Simulation summary

According to HSE06+D3, H4SnNCl3 [R3] (at 3 GPa) has a computed minimum vertical band gap of 1.692 eV.
At the SCAN level, ScAsO₃ [R3m] shows a m_e* of 1.04 m_e.
At the r2SCAN+rVV10 level, the Ba-Pt-Sn compound BaPt₂Sn₂ [I4/mmm] shows a V/N of 24.9 Å^3/atom.
According to PBEsol, Nb [Fddd] (at 6 GPa) has a V/N of 17.3 Å^3/atom. Experiment gives Nb (Im-3m) at ambient pressure a volume of 17.98 Å³/atom (diffraction).